Computed values

compound & space group & measured & method & result \\
\hline
Bi2CdTiO6 & R3 & - & HSE06 & calculated smallest direct gap 4.12 eV; calculated E_gap with SO coupling 3.53 eV; calculated density 8.01 g/cm3 \\
FeC3O3S & P-1 & - & HSE06 & calculated smallest direct gap 3.64 eV \\
arsenopyrite-type RuSbTe & - & band gap = 0.5 eV (thermal gap, from data above 500 K, resistivity vs temperature) & HSE06 & calculated smallest direct gap 1.28 eV \\
Tl6WO12 & R-3 & - & HSE06 & calculated smallest direct gap 1.37 eV; calculated E_gap with SO coupling 1.35 eV \\
MgSO4·H2O & C2/c & - & HSE06 & calculated smallest direct gap 7.77 eV \\
diaspore-type GaO(OH) & - & GaO(OH) (Pnma): band gap = 5.27 eV (film); GaO(OH) (α, orthorhombic, Pnma): optical gap = 5.27 eV (direct allowed, sol-gel film on quartz annealed at 300 C, UV-VIS absorption) & HSE06 & calculated smallest direct gap 5.47 eV; calculated E_gap with SO coupling 5.46 eV \\
Zn8O2(AsO3)(BO3)2(OH)3 & C2 & - & r2SCANh & calculated smallest direct gap 1.61 eV; calculated E_gap with SO coupling 1.60 eV; calculated density 4.01 g/cm3; decomposition energy (negative if stable) 134 meV atom⁻¹ \\
Ba2Cu2ZrS5 & C2/m & - & HSE06 & calculated smallest direct gap 1.18 eV \\
GeSiS4 & I-4 & - & SCAN & calculated smallest direct gap 2.92 eV \\
InCrO3 & R-3 & - & HSE06 & calculated smallest direct gap 3.89 eV \\
NaCuTe2 & P21/c & - & HSE06 & calculated smallest direct gap 1.01 eV; calculated E_gap with SO coupling 0.62 eV \\
Cs2Zn3S4 & Ibam & - & HSE06 & calculated smallest direct gap 4.09 eV; calculated E_gap with SO coupling 4.04 eV \\